R-Nb2O5 (space group C2/m), (100) surface, 19.5 Å film | DFT-PBE | E_vac − E_CBM: 4.52 eV; vs measured: Nb2O5 (phase not stated): electron affinity 4.25 eV
ZnS (space group P42/mnm, No. 136), (001) slab, d_slab = 15.2 Å | DFT-r2SCAN | E_vac − E_CBM: 3.37 eV; vs measured: ZnS (cubic, F-43m): electron affinity 3.9 eV (298 K)
LaSi2TaO8 (space group I-4m2, No. 119), (100) slab, d_slab = 10.3 Å | DFT-PBEsol | E_vac − E_CBM: 3.97 eV
CdGa4As4Se (space group R3m), (11-20) surface, 8.2 Å film | DFT-PBE | E_vac − E_CBM: 3.98 eV
CdI2-type MgI2 (space group P-3m1, No. 164), freestanding sheet, 3-layer | r2SCAN+D3(BJ) | E_vac − E_CBM: 2.46 eV
Sc2InAlN4 (space group R-3m, No. 166), (11-20) slab, d_slab = 4.7 Å | DFT-PBEsol | E_vac − E_CBM: 3.46 eV
ordered GeS0.5Te0.5 (space group Cm, No. 8), (010) slab, d_slab = 6.0 Å | DFT (LDA) | E_vac − E_CBM: 4.31 eV
LiI, (001) film, about 15 Å thick, with Ag for the outermost Li | DFT-PBE | E_vac − E_CBM: 4.03 eV
Cs2SnI6 (space group Fm-3m, No. 225), (111) slab, d_slab = 20.9 Å | AM05 | E_vac − E_CBM: 5.08 eV
Al2S3 (space group R-3c, No. 167), (10-11) slab, d_slab = 5.0 Å | DFT-PBEsol | E_vac − E_CBM: 4.26 eV
InTe (space group R3m, No. 160), freestanding sheet, 1-layer slab | HSE06@PBE | E_vac − E_CBM: 3.58 eV
chalcopyrite CuInSe2 (space group I-42d), (110) surface, 8.2 Å film | rVV10 | E_vac − E_CBM: 4.52 eV; vs measured: CuInSe2 (chalcopyrite, I-42d): electron affinity 4.6 eV (p-type)
gamma-AlH3, (010) slab, d_slab = 7.3 Å | DFT-PBE (remark: doubtful: the cells may differ in a second way, such as a distortion that only some of them made, so their differences needn't come from the stated change) | E_vac − E_CBM: 4.32 eV
SiGe (space group Imm2), (110) surface, 6.9 Å film, hydrogen-capped | DFT (LDA) | E_vac − E_CBM: 3.20 eV
ordered GaAs0.75Sb0.25 (space group Cm, No. 8), (010) slab, d_slab = 10.2 Å | DFT-PBEsol | E_vac − E_CBM: 3.96 eV
GaSe, freestanding sheet | DFT-r2SCAN | E_vac − E_CBM: 3.58 eV
rutile-type SiO2, (001) slab, d_slab = 4.0 Å | DFT-PBE | E_vac − E_CBM: 5.05 eV; vs measured: SiO2 (phase not stated): electron affinity 0.9 eV
SnGeSTe (space group R3m, No. 160), (11-20) slab, d_slab = 4.1 Å | DFT-PBE | E_vac − E_CBM: 3.73 eV
Mg4PBr5 (space group P-62m), (10-10) surface, 20.4 Å film | r2SCAN+rVV10 | E_vac − E_CBM: 2.99 eV
Pb2SSe (space group R-3m), (11-20) surface, 8.6 Å film | DFT-PBE | E_vac − E_CBM: 3.42 eV
Sn5GeSi6P12, sheet | PBE+D3(BJ) (remark: doubtful) | E_vac − E_CBM: 4.23 eV
Hg2Sb2Se5S, freestanding sheet | DFT-PBEsol (remark: doubtful) | E_vac − E_CBM: 4.91 eV
InCr3O4Cl4 (space group Pmm2, No. 25), freestanding sheet, 2-layer | rVV10 (remark: doubtful) | E_vac − E_CBM: 4.79 eV
ordered GeS0.5Se0.5 (space group Pmc21, No. 26), freestanding sheet, 4-layer | LAK (remark: doubtful) | E_vac − E_CBM: 3.28 eV
Sn2AsBr (space group Pmn21), sheet, 1 layer | DFT-HSE06 | E_vac − E_CBM: 4.45 eV
Ga2Al3P2As3 (space group Cm, No. 8), (010) slab, d_slab = 7.9 Å | HSE06@PBE | E_vac − E_CBM: 3.92 eV
NaBiO2 (space group C2/c, No. 15), (001) slab, d_slab = 7.2 Å | revPBE | E_vac − E_CBM: 2.62 eV
Zn2SSe (space group R3m), (11-20) surface, 7.9 Å film | DFT-HSE06 | E_vac − E_CBM: 3.38 eV
rutile HfO2, (001) slab, d_slab = 8.0 Å | DFT-r2SCAN | E_vac − E_CBM: 1.67 eV; vs measured: HfO2 (phase not stated): electron affinity 2.7 eV
Sn3SeTe2 (space group C2/m, No. 12), (010) slab, d_slab = 13.1 Å | DFT (LDA) | E_vac − E_CBM: 4.28 eV
MgV2O6 (space group C2/m, No. 12), (010) slab, d_slab = 3.5 Å | DFT-PBE | E_vac − E_CBM: 4.91 eV
alpha-SnSe, freestanding sheet, 2-layer | LAK | E_vac − E_CBM: 3.15 eV; vs measured: SnSe (orthorhombic (GeS-type, Pnma)): electron affinity 4.03 eV ((100) face, photoemission plus optical absorption)